{"formula": "InGa4Sb5", "sg": "R3m", "case": "-1.2% biaxial strain in the (0001) plane", "xc": "r²SCAN", "cell volume per atom [Å³ per atom]": 30}
{"formula": "Pt3CuAl2 intermetallic", "sg": "P3m1, #156", "case": "biaxial ε_∥ = +2.4%, (0001) plane", "xc": "WC", "cell volume per atom [Å³ per atom]": 15}
{"formula": "Ge5Si3", "sg": "Cm", "xc": "DFT-LDA", "cell volume per atom [Å³ per atom]": 21}
{"formula": "stannite Cu2CdSnS4", "xc": "r²SCAN+D3(BJ)+SOC", "cell volume per atom [Å³ per atom]": 21}
{"formula": "Cu2InBTe2Se2", "sg": "P1, #1", "xc": "GGA-PBEsol", "cell volume per atom [Å³ per atom]": 23}
{"formula": "SrCa3Pt intermetallic", "sg": "Pm-3m, #221", "xc": "r²SCAN", "cell volume per atom [Å³ per atom]": 37}
{"formula": "BaPdBi2 intermetallic", "sg": "Cmcm, #63", "xc": "r²SCAN", "cell volume per atom [Å³ per atom]": 31}
{"formula": "BaSr3SSe3", "sg": "Pmmm, #47", "xc": "GGA-PBEsol", "cell volume per atom [Å³ per atom]": 30}
{"formula": "TiRhCu4 intermetallic", "sg": "F-43m, #216", "xc": "HSE", "cell volume per atom [Å³ per atom]": 13}
{"formula": "V2MoRu intermetallic", "sg": "Fm-3m, #225", "xc": "HSE", "cell volume per atom [Å³ per atom]": 14}
{"formula": "CuCNSe", "sg": "R3m, #160", "xc": "WC", "cell volume per atom [Å³ per atom]": 20}
{"formula": "PtTe2 (platinum telluride)", "sg": "Fd-3m, #227", "xc": "PET-OMAD-S (machine-learned potential)", "cell volume per atom [Å³ per atom]": 27, "experiment": "PtTe2 (P-3m1): volume 24.43 Å³/atom (diffraction)"}
{"formula": "TaW2Ru", "sg": "Pm", "xc": "HSE", "cell volume per atom [Å³ per atom]": 16}
{"formula": "InAl2AsP2", "sg": "P3m1, #156", "xc": "HSE", "cell volume per atom [Å³ per atom]": 23}
{"formula": "AlNbPt2 intermetallic", "sg": "P4/mmm, #123", "xc": "DFT-LDA", "cell volume per atom [Å³ per atom]": 15}
{"formula": "Al4PAs2Sb", "sg": "P-42m, #111", "case": "[110] axis strained uniaxially by -1.2%", "xc": "GAM", "cell volume per atom [Å³ per atom]": 24}